DFT results

According to DFT (PBE), RuNbO$_4$ in Cmmm (at a pressure of 5 GPa) has a lattice constant a of 6.533 Å, a lattice parameter b of 6.621 Å, a c of 3.100 Å, a crystallographic density D$_x$ of 6.389 g/cm³ and an average nearest-neighbor distance ⟨d$_{NN}$⟩ of 2.002 Å.
According to DFT (PBEsol), Eu$_2$MgO$_3$ in Immm (-2.4% biaxial strain parallel to (010)) has a cell volume per atom of 13.1 Å³ per atom.
According to DFT (PBE), AuSe$_2$ in Pnnm (remark: doubtful) has a lattice parameter b of 8.062 Å.
At the DFT (PBE) level, ScCu$_4$In$_3$O$_8$ in C2/m shows a lattice constant a of 11.82 Å, a lattice parameter b of 3.317 Å, a c of 11.53 Å, a crystallographic density D$_x$ of 5.746 g/cm³, an average nearest-neighbor distance ⟨d$_{NN}$⟩ of 1.941 Å and an angle β between the conventional lattice vectors a and c of 99.47 °.
According to PBE+D3(BJ), WMo$_3$S$_5$Se$_3$ in Cm (+0.75% biaxial strain parallel to (100)) has a first-shell S bond distance (max.) of 2.421 Å and an ε$_⊥$ (normal to the (100) plane) of -0.267 %.
At the MEAM (force field) level, Ir in Im$\bar{3}$m shows an energy relative to fcc of 330.9 meV/atom.
At the PET-OMat-S (machine-learned potential) level, CoPd in P-6m2 shows a ΔH$_f$ of 0.10 eV per atom.
At the rev-vdW-DF2 level, BN in Fmm2 shows a hole effective mass (harmonic mean over directions) of 0.925 m_0.
At the PET-MAD-S 1.6 (machine-learned potential) level, In$_4$Ga$_4$P$_5$As$_3$ in Cm (Cm-ordered, unlike-pair fraction 50%) shows a cell volume per atom of 23.8 Å³ per atom.
According to PBE+U, AgCoCrO4 in Imma has a magnetic moment per atom of 0.29 μB per atom.
At the GFN1-xTB (tight binding) level, SnGe in P6$_3$mc (+1.2% biaxial strain parallel to (11$\bar{2}$0)) shows a cell volume per atom of 28.6 Å³ per atom.
As measured, CrTaO4 (alloy, P42/mnm) has a band gap of 2.82 eV (UV-vis diffuse reflectance). At the HSE06 hybrid DFT level, CrTaO$_4$ in Cmmm (remark: doubtful: the step to a band edge, which was taken from another method's bands, may not hold here) shows a theoretical electronic band gap of 2.27 eV.
In the lab, unstrained NdAlGe (noncentrosymmetric tetragonal I4_1md, I41md) shows a saturation moment per atom of 0.9333 μB (single crystal, in a saturating field, 2 K, magnetometry). According to LAK, NdAlGe in I41md (+2.4% biaxial strain in the (001) plane) has a magnetic moment per atom of 1.12 μB per atom.
According to r2SCAN meta-GGA, LaYAl$_2$O$_6$ in I$\bar{4}$2m (remark: doubtful: it includes the strain energy of another functional's geometry) has a ΔH$_f$ of -3.60 eV per atom.
According to SCAN, a sheet of Ga4Se3S (-0.5% biaxial strain in its plane) has a VBM depth below vacuum of 6.23 eV.
According to DFT (PBEsol), AuLiI$_2$ in R3m has a C$_{33}$ of 28.28 GPa, a C$_{44}$ of 4.55 GPa, a Poisson's ratio (Voigt–Reuss–Hill average) of 0.392, a longitudinal acoustic velocity (polycrystalline average) of 2.347 km s⁻¹, a transverse sound velocity v$_t$ of the polycrystalline aggregate of 0.991 km s⁻¹ and a Debye temperature from elastic constants of 104.6 K.
At the r2SCAN meta-GGA level, ScYN2 in R-3m shows a cell volume per atom of 13.0 Å³ per atom.
At the DFT (PBE) level, a sheet of BiSbSe2Te shows an average in-plane Young's modulus Y$_{2D}$ of 55.29 N/m.
Experiment gives PbSe (Fm-3m) at ambient pressure a volume of 28.71 Å³/atom (diffraction). According to GFN1-xTB (tight binding), B1 PbSe (at a pressure of 1 GPa) has a cell volume per atom of 25.7 Å³ per atom.
According to DFT (PBEsol), Ni$_3$Cu$_4$ in C2/m (remark: doubtful) has an average DOS within approximately ±0.2 eV of the Fermi level of 0.836 states/eV per atom and a spin polarization around the Fermi energy of -15.61 %.
At the DFT (PBE) level, ramsdellite MnO2 in Pnma (+3% biaxial strain in the (001) plane) (remark: doubtful) shows an electron effective mass of 1.87 m_0.
At the r2SCAN meta-GGA level, HfZr$_3$O$_8$ in C222 shows an electron effective mass of 0.66 m_0.
At the DFT (PBEsol) level, GeSiN$_2$O in Cm shows a cell volume per atom of 12.9 Å³ per atom.
Experiment gives unstrained LaH2 (Fm-3m) a volume of 15.00 Å³/atom (diffraction). According to DFT (PBE), cubic LaH$_2$ (ε_[001] = +0.75%, uniaxial) has a cell volume per atom of 15.2 Å³ per atom.